DFT results

Nb3Sb (space group Pm-3n)
functional: HSE06
V/N: 18.1 Å³/atom
measured: volume = 18.24 Å³/atom (diffraction)

Sn2Ge2SeSTe2 (space group #6)
functional: rev-vdW-DF2
E_f: -0.27 eV/atom

Nb2AgRuIr2Cu2 (space group #47), 1/1 superlattice
functional: mBEEF
DOS near E_F (about ±0.4 eV): 0.585 states/eV per atom

VCoGe2 (space group #129)
functional: r2SCAN
lattice parameter along the a axis: 3.630 angstrom
unit-cell parameter c: 8.161 angstrom
calculated density: 7.879 g/cc
mean NN distance: 2.466 angstrom
avg. distance from Ge to its 4 NNs: 2.444 angstrom

Ag2In (space group #63)
functional: r2SCAN
V/N: 18.9 Å³/atom

IrCd2Sn2 (space group #125), 2/2 superlattice
functional: PBEsol
V/N: 23.2 Å³/atom

Sc4Ru2LiCu (space group #123), 1/1 superlattice
functional: PET-OMat-S (machine-learned potential)
bulk modulus B_0: 98 GPa

CuInSeS (space group #81), 2/2 superlattice
functional: r2SCAN
E_f: -0.60 eV/atom

Ti2Fe2Ir2AlGa (space group P-4m2), 1 + 1 superlattice
functional: r2SCAN
E_f: -0.72 eV/atom

TiTaMoCo (space group #44)
functional: PBEsol
E_f: -0.09 eV/atom

BaAgS2 (space group #63)
functional: LDA
E_f: -1.25 eV/atom

Zr2Ge (space group #140)
functional: PET-OMat-S (machine-learned potential)
bulk modulus B_0: 120 GPa

ScN (space group P42/mnm)
functional: GAM
strong-absorption edge at α = 10 × 10⁴ cm⁻¹: 3.097 eV
R(589 nm): 22.87 %
n(589 nm): 2.833
589 nm extinction coefficient: 0.000
n(193 nm): 2.099
193 nm extinction coefficient: 2.215
measured: ScN (Fm-3m): refractive index = 2.46

Cu4Ge2TeSSe4 (space group #8), 1/1 superlattice
functional: N12
remark: doubtful: the gap is so narrow that the bands may be inverted
electron effective mass: 0.16 m_e

Co4LiGaGe2 (space group P4/mmm), 1 + 1 superlattice
functional: PET-OMat-S (machine-learned potential)
E_f: -0.22 eV/atom

CeS2 (space group #225)
functional: PBEsol
median of the optical transition energies: 2.110 eV